Calculated properties

Q: What does HSE06 hybrid DFT give for KZn2(BO3)Cl2 (space group R32)?
A: The theoretical bandgap energy is 5.59 eV.
As measured, it has an optical gap of 6.39 eV (UV absorption).